According to PET-OMat-S (machine-learned potential), tetragonal Cu3Ni (space group I4/mmm) has a V/N of 11.5 Å3/atom.
At the MACE-MPA-0 (machine-learned potential) level, Nb5Fe (space group P4/mmm) (+0.8% biaxial strain in the (001) plane) shows a V/N of 17.1 Å3/atom.
At the PET-OMAD-S (machine-learned potential) level, SrZnSn (space group P63/mmc) shows a V/N of 27.1 Å3/atom.
According to DFT (PBEsol), ZnRh2NiC (space group P4/mmm) has a V/N of 11.8 Å3/atom.
According to DFT (PBEsol), hexagonal Ag5Au (space group P-62m) has a V/N of 16.7 Å3/atom.
According to vdW-DF, cubic Pt3Rh (space group Pm-3m) has a V/N of 15.9 Å3/atom.
According to DFT-LDA, tetragonal PtK2F4Cl2 (space group I4/mmm) has a V/N of 17.2 Å3/atom.
At the rev-vdW-DF2 level, monoclinic AlB2N3 (space group Cm) ((001) plane strained biaxially by +2%) shows a V/N of 9.0 Å3/atom.
At the DFT-LDA level, monoclinic In2LaSbTe6 (space group Pm) shows a V/N of 35.0 Å3/atom.
At the r²SCAN+rVV10+SOC level, trigonal BaSi2 (space group P-3m1) ((10-10) plane strained biaxially by +0.75%) shows a V/N of 25.5 Å3/atom. Measurements on unstrained BaSi2 (P-3m1) find a volume of 25.20 Å³/atom (diffraction).
At the HSE06 hybrid DFT level, tetragonal Al4Sr (space group I4/mmm) shows a V/N of 22.1 Å3/atom.
According to r²SCAN+rVV10, monoclinic PtNiGeO6 (space group Cm) has a V/N of 10.8 Å3/atom.
According to HSE06 hybrid DFT, tetragonal AlWNbTi (space group I4/mmm) has a V/N of 16.4 Å3/atom.
According to r2SCAN meta-GGA, orthorhombic Ca3SiO (space group Imma) has a V/N of 20.9 Å3/atom. As measured, Ca3SiO (Pnma) has a volume of 20.98 Å³/atom (diffraction).
According to PET-OMAD-S (machine-learned potential), orthorhombic AlNi (space group Pmmn) has a V/N of 12.2 Å3/atom. As measured, AlNi (Pm-3m) has a volume of 11.96 Å³/atom (diffraction).
According to PET-OMat-S (machine-learned potential), tetragonal Rh3Ti5 (space group P4/mmm) has a V/N of 15.3 Å3/atom.
According to SevenNet-0 (machine-learned potential), tetragonal SnHfO4 (space group I-4m2) has a V/N of 14.3 Å3/atom.
According to rigid-ion Morse (force field), monoclinic SnZrSr2O6 (space group C2/m) has a V/N of 13.7 Å3/atom.
According to WC, orthorhombic AlGa3SbP2N (space group Pmm2) has a V/N of 19.2 Å3/atom.
According to PET-MAD-S 1.6 (machine-learned potential), orthorhombic Cu2ZnMg3Sr6 (space group Cmmm) has a V/N of 32.0 Å3/atom.
According to r2SCAN meta-GGA, monoclinic BiAcRb2S4 (space group P2/m) (pressurized to 2 GPa) has a V/N of 29.6 Å3/atom.
According to r²SCAN+rVV10, laitakarite (Bi4Se3) has a V/N of 30.7 Å3/atom. In the lab, it shows a volume of 30.08 Å³/atom (diffraction).
According to DFT-LDA, tetragonal HgRb2Se2 (space group I4/mmm) has a V/N of 38.5 Å3/atom.
At the HSE06 hybrid DFT level, KBiS2 (space group P-3m1) shows a V/N of 27.5 Å3/atom. When KBiS2 (R-3m) is measured, the volume is 27.18 Å³/atom (293 K, diffraction).
According to BEEF-vdW, WGe2 (space group I4/mmm) (-0.75% uniaxial strain along [100]) has a V/N of 15.4 Å3/atom.
According to r2SCAN meta-GGA, monoclinic Tl3TeBr (space group C2/m) has a V/N of 37.0 Å3/atom.
According to HSE06+D3, tetragonal CCl4 (space group I-42m) has a V/N of 28.2 Å3/atom.
At the SevenNet-0+D3(BJ) (machine-learned potential) level, Li4BaAs2 (space group R-3m) shows a V/N of 19.7 Å3/atom.
According to HSE12s, Ni2CuGa (space group P4/mmm) has a V/N of 11.4 Å3/atom.
According to GFN1-xTB (tight binding), hexagonal SiSn (space group P63mc) has a V/N of 27.5 Å3/atom.
According to r²SCAN+SOC, PtCd (space group P4/nmm) has a V/N of 17.5 Å3/atom.
At the SevenNet-0 (machine-learned potential) level, tetragonal ZnMnGe (space group P4/nmm) (remark: not the ground state) shows a V/N of 15.1 Å3/atom.